{"compound": "HfSnSSe3", "system": "sheet, on the lattice of TiSnSSe3", "method": "LDA", "remark": "doubtful", "work function φ [eV]": 5.92}
{"compound": "Ag2Sn3SiAs6", "space_group": "P1", "method": "HISS", "mean atomic volume [Å^3/atom]": 25.7}
{"compound": "FeNi3", "space_group": "I4/mmm", "method": "PBEsol", "net spin moment [μB per atom]": 1.13, "expt.": "FeNi3 (Pm-3m): saturation moment per atom 1.183 μB (magnetic induction)"}
{"compound": "Cu8Mg", "space_group": "I4/mmm", "system": "constrained to the MgZn8 lattice", "method": "r2SCAN", "average nearest-neighbor distance ⟨dNN⟩ [angstrom]": 2.616, "average distance from the Cu site to its 12 nearest neighbors [angstrom]": 2.752}
{"compound": "RbPbP", "space_group": "P63mc", "method": "PBEsol", "conduction-band effective mass [m0]": 0.26}
{"compound": "ordered Ga0.2In0.6Al0.2N", "space_group": "Imm2", "method": "PBEsol", "heat of formation [eV/atom]": -0.35}
{"compound": "Ni5Cu3In4", "space_group": "P3m1", "system": "at 8 GPa", "method": "CHGNet 0.3.0 (machine-learned potential)", "mean atomic volume [Å^3/atom]": 13.6}
{"compound": "NiCoFe2Mn", "space_group": "Fmm2", "system": "[010] axis strained uniaxially by +1%", "method": "r2SCAN", "density of states within about 0.2 eV of the Fermi energy [states/eV per atom]": 0.967, "spin polarisation in the vicinity of the Fermi level [%]": 4.97, "largest local spin magnetic moment μ_spin [μ_B]": 2.594}
{"compound": "niobium(IV) sulfide", "space_group": "R-3m", "system": "[11-20] axis strained uniaxially by -3%", "method": "LDA", "density of states within about 0.2 eV of the Fermi energy [states/eV per atom]": 0.582, "⟨vF⟩ [10⁵ m/s]": 4.497}
{"compound": "Ag2LaSrSi2", "space_group": "Pmma", "method": "SevenNet-l3i5 (machine-learned potential)", "remark": "doubtful: it relaxed to a cell whose proportions differ from the given one's by over 8%", "Voigt–Reuss–Hill shear modulus [GPa]": 26.62, "isotropic Young's modulus in the Voigt–Reuss–Hill (VRH) scheme [GPa]": 70.05, "isotropic Poisson ratio (VRH)": 0.316, "polycrystalline longitudinal sound velocity [km s⁻¹]": 4.178, "vt (polycrystal) [km s⁻¹]": 2.167, "elastic Debye temperature θD [K]": 249.2}
{"compound": "tetragonal molybdenum digermanide", "system": "-1.2% isotropic strain within the (100) plane", "method": "r2SCAN", "lattice parameter c [angstrom]": 8.093, "crystallographic density Dx [g/cm^3]": 9.029, "average nearest-neighbor distance ⟨dNN⟩ [angstrom]": 2.645, "minimum first-shell coordination distance d_min of Mo [angstrom]": 2.684, "maximum first-shell bond length around molybdenum [angstrom]": 2.734, "strain perpendicular to the (100) plane [%]": 0.660, "expt.": "unstrained MoGe2 (β, I4/mmm): a = 3.313, c = 8.195 Å (X-ray diffraction); unstrained MoGe2 (β, MoSi2 type, I4/mmm): density 8.91 g/cm³ (X-ray)"}
{"compound": "C6H4S4", "space_group": "P21/c", "system": "at 1.5 GPa", "method": "HISS", "computed VBM–CBM gap [eV]": 2.41}
{"compound": "ordered Mg0.25Cd0.25Hg0.5Se", "space_group": "P4mm", "method": "PET-MAD-S 1.6 (machine-learned potential)", "K0 [GPa]": 60}
{"compound": "RuK2F6", "space_group": "P-3m1", "method": "SevenNet-l3i5 (machine-learned potential)", "heat of formation [eV/atom]": -2.39}
{"compound": "Cu2SiSeS2", "space_group": "Cc", "method": "r2SCAN", "remark": "without LO-TO splitting", "top zone-centre optical mode [cm⁻¹]": 518}
{"compound": "PtTl2F6", "space_group": "P-3m1", "system": "+3% uniaxial strain along [1-100], other dimensions held", "method": "r2SCANh", "computed direct band gap [eV]": 3.635, "median photon energy of the optical transitions [eV]": 8.205}
{"compound": "Mo3Cu", "space_group": "Pm-3n", "method": "SCAN+rVV10", "density of states within about 0.2 eV of the Fermi energy [states/eV per atom]": 0.766}
{"compound": "CsO3Cl", "space_group": "R3m", "method": "HSE06@PBE", "computed direct band gap [eV]": 6.869}
{"compound": "Ni3N", "space_group": "P6322", "system": "+3% biaxial strain in the (10-10) plane", "method": "HSE06", "density of states within about 0.2 eV of the Fermi energy [states/eV per atom]": 0.362, "strain energy [meV/atom]": 16.04, "⟨σ∥⟩ (tension positive) [GPa]": 8.506}
{"compound": "Ba3GeAlSn2", "space_group": "Imm2", "system": "[100] axis strained uniaxially by -4.5%", "method": "r2SCAN+D3(BJ)", "mean atomic volume [Å^3/atom]": 33.5}
{"compound": "C4H6N2Te3", "space_group": "P21/c", "method": "mBEEF", "conduction-band effective mass [m0]": 3.05}
{"compound": "aluminium(II) oxide", "space_group": "Imm2", "method": "vdW-DF2", "mean atomic volume [Å^3/atom]": 15.6}
{"compound": "Nb3MoCo2Cu2", "space_group": "P4mm", "method": "r2SCAN", "computed VBM–CBM gap [eV]": 0.00}
{"compound": "Bi4As2Se3", "space_group": "P-3m1", "system": "[1-100] axis strained uniaxially by +1.5%", "method": "r2SCANh", "computed VBM–CBM gap [eV]": 0.87}
{"compound": "EuRh2", "space_group": "Fd-3m", "system": "-3.6% biaxial strain in the (001) plane, other dimensions held", "method": "r2SCAN", "density of states within about 0.2 eV of the Fermi energy [states/eV per atom]": 2.044, "spin polarisation in the vicinity of the Fermi level [%]": 77.11, "largest local spin magnetic moment μ_spin [μ_B]": 6.414, "strain energy [meV/atom]": 50.90, "⟨σ∥⟩ (tension positive) [GPa]": -13.45}
{"compound": "SbNO2Cl6", "space_group": "Cmmm", "method": "r2SCAN+D3(BJ)", "heat of formation [eV/atom]": -0.53}
{"compound": "AlLuZnSe4", "space_group": "I-4", "method": "PBEsol", "Voigt–Reuss–Hill shear modulus [GPa]": 7.66, "isotropic Young's modulus in the Voigt–Reuss–Hill (VRH) scheme [GPa]": 20.68, "second-order elastic constant C11 [GPa]": 54.10, "second-order elastic constant C12 [GPa]": 21.79, "second-order elastic constant C13 [GPa]": 27.92}
{"compound": "Ta2VPd12", "space_group": "I4/m", "method": "SevenNet-0 (machine-learned potential)", "heat of formation [eV/atom]": -0.38}
{"compound": "PtTi3B4", "space_group": "Pmmm", "method": "RPA@r2SCAN", "heat of formation [eV/atom]": -0.99}
{"compound": "Li2O", "space_group": "Pnma", "system": "+1.5% biaxial strain in the (100) plane", "method": "HSE06", "conduction-band effective mass [m0]": 0.76}
{"compound": "SnTi3", "space_group": "Pm-3m", "system": "-2.4% isotropic strain within the (110) plane", "method": "LDA", "computed VBM–CBM gap [eV]": 0.00}
{"compound": "SnNi4Pt3", "space_group": "C2/m", "method": "PET-OMat-S (machine-learned potential)", "remark": "without LO-TO splitting", "top zone-centre optical mode [cm⁻¹]": 228}